Computed values

r2SCAN+rVV10 with HSE06 band edges run on InAl2As3 (space group Cc), Si on Al's site, site 4a at 0.0 0.42 1 (remark: further charges may be stable) finished: (+/−) CTL above the VBM = 2.00 eV, (+/−) CTL below the CBM = 0.03 eV
r2SCAN+rVV10 run on ordered Zr0.25Ti0.75Te2 (space group #166) finished: heat of formation = -0.86 eV per atom
hybrid DFT (HSE06) run on silver ditungstate (0 1 1) (space group #2), Ag-terminated, with O beneath, from the bulk band edges finished: ionization energy = 6.59 eV
DFT (r2SCAN) run on A15 RhNb3 (1 0 0), Nb-terminated, with Nb2Rh beneath and, on the other side, Nb2Rh-terminated, with Nb beneath finished: mean surface excess energy per unit area = 2.65 J m-2, mean direction-averaged surface stress (tensile positive) = 3.2 N/m
DFT (r2SCAN) run on Ni2CoSc8 (0 0 1) (space group #12), Sc-terminated, with Sc and Co beneath finished: WF = 2.89 eV
DD-RSH-CAM run on ordered CaMgGe0.5Si0.5 (space group #99), vacant Ge site (Va(Ge)) (remark: further charges may be stable) finished: (2+/+) CTL above the VBM = 0.34 eV, (2+/+) CTL below the CBM = 0.04 eV, (+/0) CTL above the VBM = 0.38 eV, (+/0) CTL below the CBM = 0.01 eV
r2SCAN with HSE06 band edges run on brannerite-type zinc metavanadate, Li incorporated on the Zn sublattice (Li(Zn)) finished: (3+/2+) CTL above the VBM = 0.07 eV, (3+/2+) CTL below the CBM = 3.75 eV
DFT (r2SCAN) run on FeSi-type AlPt (1 1 1), Al-terminated, with 3 Pt beneath finished: WF = 4.73 eV
DFT (r2SCAN) run on Cu3Pt (1 1 1) (space group #221), Cu3Pt-terminated, with Cu3Pt beneath finished: WF = 4.98 eV
hybrid DFT (HSE06) run on Ba3V1.3Nb0.7O8 (space group #166), statistically disordered mixed crystal finished: separation between the VBM and the conduction-band edge close to wave vector (0.42, 0, 0.93) = 5.54 eV, Eg to the CB edge at Γ = 5.68 eV, gap from the valence-band maximum to the conduction-band edge at zone-boundary k = (0, 0.5, 1) = 5.70 eV
r2SCAN+rVV10 with HSE06 band edges run on BiAgP2S6 (space group #2), Br incorporated on the S sublattice (Br(S)), 2i site at (0.18, 0.82, 0.08), under the growth conditions most favorable for the defect finished: formation energy in the +1 charge state with the Fermi level at the valence band maximum = -0.16 eV, formation energy in the -1 charge state with the Fermi level at the valence band maximum = 2.96 eV
r2SCAN+rVV10 with HSE06 band edges run on NaLi2CuBr4 (space group I-42m), interstitial H finished: (+/0) CTL above the VBM = 0.99 eV, (+/0) CTL below the CBM = 3.04 eV, (0/−) CTL above the VBM = 1.78 eV, (0/−) CTL below the CBM = 2.25 eV
r2SCAN+rVV10 with HSE06 band edges run on ordered Mg0.5Cd0.25Zn0.25Se (space group #121), Mg on the Zn site (Mg(Zn)), at the allowed chemical potentials that minimize its formation energy finished: formation energy in the +2 charge state with the Fermi level at the valence band maximum = 0.72 eV, formation energy in the 0 charge state with the Fermi level at the valence band maximum = -0.01 eV
r2SCAN+rVV10 run on KHC2O4 (space group P21/c), (10-2) surface, ending in K over HCO3, from the bulk band edges finished: electron affinity (EA) = 2.86 eV
DFT (r2SCAN) run on Bi2Se3O10 (space group #15) finished: V/N = 15.0 A^3/atom [measured: volume 14.59 Å³/atom (173 K, diffraction)]
r2SCAN+rVV10 run on BiAgBa (10-12) (space group #194), AgBi-terminated, with 2 Ba beneath finished: WF = 3.42 eV
r2SCAN+rVV10 with HSE06 band edges run on SrCaMgSbAs (space group Cmc21), C on Sb's site, in the growth that favours it most (remark: further charges may be stable) finished: energy of defect formation with the Fermi level at the gap centre = 3.18 eV
DFT (r2SCAN) run on ReNiBa2O6 (space group #225) finished: absolute local spin moment on Ni including SOC = 1.70 μB, absolute local spin moment on Re including SOC = 0.46 μB, total spin magnetic moment with spin-orbit coupling = 2.95 μB per formula unit
r2SCAN with HSE06 band edges run on monoclinic scandium oxide, vacant Sc site (Va(Sc)), site multiplicity 4, Wyckoff letter i, coordinates 0.19, 0, 0.14 (remark: further charges may be stable) finished: zero-phonon line (ZPL) for electron capture at q = +1 = 3.81 eV, relaxation energy E_rel (electron capture, initial charge +1) = 3.11 eV, mean phonon energy ħω for electron capture at q = +1 = 39 meV, lower bound on the Huang–Rhys factor S for electron capture in charge state +1 = 80.3, classical electron capture barrier ΔEb (initial charge +1) = 0.04 eV
r2SCAN with HSE06 band edges run on LaZn3As3 (space group Pnma), Zr on La's site, in the growth that favours it most (remark: further charges may be stable) finished: energy of defect formation with the Fermi level at the gap centre = 1.62 eV
DFT (r2SCAN) run on NiLaSb (1 1 1) (space group #216), Sb-terminated, with Ni beneath and, on the other side, La-terminated, with Ni beneath finished: mean surface excess energy per unit area = 1.47 J m-2, mean direction-averaged surface stress (tensile positive) = 1.5 N/m
r2SCAN with HSE06 band edges run on Na4MgTeO6 (space group C2), Sb on Te's site (remark: further charges may be stable) finished: zero-phonon line (ZPL) for electron capture at q = 0 = 2.60 eV, relaxation energy E_rel (electron capture, initial charge 0) = 1.47 eV, mean phonon energy ħω for electron capture at q = 0 = 55 meV, lower bound on the Huang–Rhys factor S for electron capture in charge state 0 = 26.6, classical electron capture barrier ΔEb (initial charge 0) = 0.21 eV, vertical emission energy for radiative electron capture by the 0 state = 1.12 eV
DFT (r2SCAN) run on WAl2O6 (0001) (space group #162), terminated by half a plane of Al, with 3 O beneath, from the bulk band edges finished: ionization energy = 8.89 eV
DFT (r2SCAN) run on ordered BeGeAs0.5P1.5 (0 0 1) (space group #5), As-terminated, with Be beneath and, on the other side, Be-terminated, with P beneath finished: mean surface excess energy per unit area = 1.31 J m-2, mean direction-averaged surface stress (tensile positive) = 1.6 N/m